Simulation summary

CCaLa2Sn (P2/m, #10), In atom occupying a Sn lattice site, 1/6 substitution
functional: r2SCAN
substitution energy: 1.07 eV

Mg2GeO4 (I41/amd), Mo substituting for Ge, 1 in 4
functional: mBJ
calculated widest gap near the Fermi level: 2.801 eV
calculated gap between filled and empty levels: 2.463 eV
expt.: Mg2GeO4 (spinel, Fd-3m): optical gap 5.1 eV (film, spectroscopic ellipsometry)

ordered AgTe0.5SSe0.5 (Cmc21, #36), (010)-oriented surface, 4.2 Å thin film
functional: optB88-vdW
ionization potential: 5.20 eV

Mo3Nb2Ti (Cmm2, #35), (010)-oriented surface, 4.5 Å thin film
functional: r²SCAN+D3(BJ)-ATM
work function: 4.51 eV

B2BaGa2O7 (Cmcm, #63), neutral Ga vacancy, calculated in a cell of 24 atoms
functional: HSE06
calculated widest gap near the Fermi level: 2.893 eV
calculated gap between filled and empty levels: 0.503 eV
net spin moment of the cell: 3 μB
largest spin moment on one atom: 0.760 μB

Cu4Y3Zn2 (C2/m, #12), (010)-oriented surface, 4.3 Å thin film
functional: HSE06
remark: doubtful: it includes the strain energy of another functional's geometry
surface energy: 1.20 J/m²

C15 Co2Ti (Fd-3m, #227), Ge atom occupying a Ti lattice site, 1/8 substitution
functional: HSE06
substitution energy: -11.74 eV

In7GaTe4Se4 (Pm), Bi substituting for Te (site 1 of 4), 1 in 8
functional: r²SCAN+D3(BJ)
calculated widest gap near the Fermi level: 0.207 eV

Al4ScTi2 (I4/mmm, #139), neutral Ti vacancy, calculated in a cell of 28 atoms
functional: LDA
density of states within about 0.4 eV of the Fermi level: 0.907 states/eV per atom

F18Nb2TaZn3 (Immm, #71)
functional: r2SCAN
volume: 16.0 Å³ per atom

AgSb3 (R-3m, #166), (11-20)-oriented surface, 12.6 Å thin film
functional: PET-OMAD-S (machine-learned potential)
remark: doubtful: the cell's symmetry or starting geometry may have kept it from a lower structure
surface energy: 0.48 J/m²

CdS (R3m, #160), (11-20)-oriented surface, 6.2 Å thin film
functional: r2SCAN
electron affinity: 3.90 eV
expt.: CdS (P63mc): electron affinity 4.8 eV (single crystal, photoemission)

MoSi4Ti3 (Pmmm, #47), Re atom occupying a Mo lattice site, 1/4 substitution
functional: HSE06
substitution energy: 0.46 eV

CaGaRh2Si (I4mm, #107), (100)-oriented surface, 6.2 Å thin film
functional: r2SCAN
surface energy: 1.71 J/m²

SrRhZnIn (R3m), (11-20) surface, 4.4 Å film
functional: r2SCAN
mean distance to the nearest neighbour: 2.660 Å
distance between the film's outermost nuclei: 2.841 Å
shortest distance between two atoms: 2.425 Å

AlCaGa2Mg (I-4m2, #119), (100)-oriented surface, 10.6 Å thin film
functional: LDA
density of states within about 0.2 eV of the Fermi level: 0.420 states/eV per atom